First-principles data

With DFT-PBE, we obtain for 4H-SiC (external pressure of 10 GPa) (remark: without LO-TO splitting) a maximum zone-center phonon frequency (no LO-TO splitting) of 937 1/cm. In experiments on SiC (3C (zinc blende), F-43m) at ambient pressure, the highest zone-centre phonon is 797.5 cm⁻¹ (292 K, FTIR reflectance).
With MACE-MPA-0 (machine-learned potential), we obtain for CoNiSn4 (P4/nmm, No. 129) (remark: without LO-TO splitting) a maximum zone-center phonon frequency (no LO-TO splitting) of 195 1/cm.
With PBE+D3, we obtain for AlN (Fm-3m, No. 225) (uniaxial [111] strain of -1%) (remark: without LO-TO splitting) a maximum zone-center phonon frequency (no LO-TO splitting) of 475 1/cm. Experiment gives AlN (F-43m) a highest zone-centre phonon of 646 cm⁻¹ (film, infrared spectroscopic ellipsometry).
Calculations on LiPbI3 (Pm-3m) with DFT-PBE (remark: without LO-TO splitting) yield a maximum zone-center phonon frequency (no LO-TO splitting) of 71 1/cm.
With PET-MAD-S 1.6 (machine-learned potential), we obtain for In2AlN2As (Imm2, No. 44) (remark: without LO-TO splitting) a maximum zone-center phonon frequency (no LO-TO splitting) of 661 1/cm.
Calculations on LaAgOSe (P3m1, No. 156) (keeping the LaAgOTe lattice) with DFT-PBEsol (remark: without LO-TO splitting) yield a maximum zone-center phonon frequency (no LO-TO splitting) of 279 1/cm.
Calculations on AuTlTe2 (I-4m2) (-2.25% biaxial strain in the (001) plane, other dimensions held) with DFT-PBEsol (remark: without LO-TO splitting) yield a maximum zone-center phonon frequency (no LO-TO splitting) of 146 1/cm.
Calculations on HfSiO4 (I41/amd, No. 141) (uniaxial strain ∥ [100]: +3.6%, transverse dimensions constant) with DFT-PBE (remark: without LO-TO splitting) yield a maximum zone-center phonon frequency (no LO-TO splitting) of 948 1/cm. Experiment gives unstrained HfSiO4 (I41/amd) a highest zone-centre phonon of 1018 cm⁻¹ (Raman spectroscopy).
Calculations on Sc2SiO5 (Cmc21, No. 36) with MACE-MPA-0 (machine-learned potential) (remark: without LO-TO splitting) yield a maximum zone-center phonon frequency (no LO-TO splitting) of 793 1/cm.
With DFT-PBE, we obtain for cubic BaZrO3 (+3% (001) biaxial strain, out-of-plane dimension fixed) (remark: without LO-TO splitting) a maximum zone-center phonon frequency (no LO-TO splitting) of 442 1/cm. When unstrained BaZrO3 (cubic perovskite, Pm-3m) is measured, the highest zone-centre phonon is 516 cm⁻¹ (single crystal, infrared reflectivity with Kramers-Kronig analysis).
Calculations on InAl3O6 (R3, No. 146) ((0001) in-plane biaxial strain of +1%) with DFT-PBEsol (remark: without LO-TO splitting) yield a maximum zone-center phonon frequency (no LO-TO splitting) of 688 1/cm.
Calculations on InCu3O2 (R-3m, No. 166) with PET-OMAD-S (machine-learned potential) (remark: without LO-TO splitting) yield a maximum zone-center phonon frequency (no LO-TO splitting) of 598 1/cm.
Calculations on HfSn3S7Se (P3m1, No. 156) with SevenNet-0+D3(BJ) (machine-learned potential) (remark: without LO-TO splitting) yield a maximum zone-center phonon frequency (no LO-TO splitting) of 332 1/cm.
Calculations on Ba2YNbO6 (Fm-3m) (-3% uniaxial strain along [111]) with MACE-MPA-0 (machine-learned potential) (remark: without LO-TO splitting) yield a maximum zone-center phonon frequency (no LO-TO splitting) of 783 1/cm. Experimentally, unstrained Ba2YNbO6 (Fm-3m) has a highest zone-centre phonon of 806 cm⁻¹ (powder, Raman).
Calculations on GaAlSb2 (P3m1) (-1.5% biaxial strain in the (10-10) plane) with PET-OMAD-S (machine-learned potential) (remark: without LO-TO splitting) yield a maximum zone-center phonon frequency (no LO-TO splitting) of 334 1/cm.
With DFT-PBEsol, we obtain for KLaRu2O6 (Amm2, No. 38) ((001) in-plane biaxial strain of +3%) (remark: without LO-TO splitting) a maximum zone-center phonon frequency (no LO-TO splitting) of 682 1/cm.
Calculations on PbFCl-type ZrOS with WC (remark: without LO-TO splitting) yield a maximum zone-center phonon frequency (no LO-TO splitting) of 569 1/cm.
Calculations on LuAlO3 (P63/mmc, No. 194) with PET-OMat-S (machine-learned potential) (remark: without LO-TO splitting) yield a maximum zone-center phonon frequency (no LO-TO splitting) of 814 1/cm.
With DFT-PBEsol, we obtain for YTaO4 (I-4m2) (remark: without LO-TO splitting) a maximum zone-center phonon frequency (no LO-TO splitting) of 708 1/cm. Experimentally, YTaO4 (M fergusonite (monoclinic)) has a highest zone-centre phonon of 825 cm⁻¹ (Raman-active modes only, Raman spectroscopy).
With DFT-PBEsol, we obtain for NiAs-type NiTe (P63/mmc) (-0.5% biaxial strain in the (0001) plane) (remark: without LO-TO splitting) a maximum zone-center phonon frequency (no LO-TO splitting) of 212 1/cm.
With GFN1-xTB (tight binding), we obtain for SiGe (Pmma) (at 3 GPa) (remark: without LO-TO splitting) a maximum zone-center phonon frequency (no LO-TO splitting) of 464 1/cm. In the lab, Si0.5Ge0.5 (diamond-type random alloy, Fd-3m) shows a highest zone-centre phonon of 490 cm⁻¹ (film, 300 K, Raman scattering).
With r²SCAN+SOC, we obtain for TiN (keeping the ZrN lattice) (remark: without LO-TO splitting) a maximum zone-center phonon frequency (no LO-TO splitting) of 254 1/cm.
Calculations on Au3Cu5Sb8 (P-3m1, No. 164) with SevenNet-0 (machine-learned potential) (remark: without LO-TO splitting) yield a maximum zone-center phonon frequency (no LO-TO splitting) of 195 1/cm.
Calculations on ZrIn3N4 (Pm-3m, No. 221) with DFT-PBEsol (remark: without LO-TO splitting) yield a maximum zone-center phonon frequency (no LO-TO splitting) of 460 1/cm.
Calculations on SnGeSeTe (R3m, No. 160) (uniaxial [0001] strain of +3%) with DFT (r2SCAN) (remark: without LO-TO splitting) yield a maximum zone-center phonon frequency (no LO-TO splitting) of 183 1/cm.
Calculations on W2SSe3 (P3m1, No. 156) (uniaxial strain ∥ [1-100]: -1.5%, transverse dimensions constant) with PBE+D3(BJ) (remark: without LO-TO splitting) yield a maximum zone-center phonon frequency (no LO-TO splitting) of 415 1/cm.
With MACE-MPA-0 (machine-learned potential), we obtain for Au2ZnSnS4 (I-42m, No. 121) (remark: without LO-TO splitting) a maximum zone-center phonon frequency (no LO-TO splitting) of 279 1/cm.
With PET-OMat-S (machine-learned potential), we obtain for ZrMoN2 (P-6, No. 174) (remark: without LO-TO splitting) a maximum zone-center phonon frequency (no LO-TO splitting) of 647 1/cm.
Calculations on HgZnS2 (P3m1, No. 156) with rev-vdW-DF2 (remark: without LO-TO splitting) yield a maximum zone-center phonon frequency (no LO-TO splitting) of 314 1/cm.
Calculations on GaSb ((110) in-plane biaxial strain of -0.75%) with DFT-PBEsol (remark: without LO-TO splitting) yield a maximum zone-center phonon frequency (no LO-TO splitting) of 219 1/cm. Measurements on unstrained GaSb (zinc blende, F-43m) find a highest zone-centre phonon of 225.6 cm⁻¹ (Raman scattering).
Calculations on RuO2 (P42/mnm, No. 136) (uniaxial strain ∥ [001]: +1%, transverse dimensions constant) with DFT-PBEsol (remark: without LO-TO splitting) yield a maximum zone-center phonon frequency (no LO-TO splitting) of 707 1/cm. Measurements on unstrained RuO2 (rutile, P42/mnm) find a highest zone-centre phonon of 716 cm⁻¹ (single crystal, B2g, highest of Raman-active modes only, Raman scattering).
Calculations on TiPtSi (Pnma, No. 62) ((001) in-plane biaxial strain of -1.5%) with DFT-PBEsol (remark: without LO-TO splitting) yield a maximum zone-center phonon frequency (no LO-TO splitting) of 459 1/cm.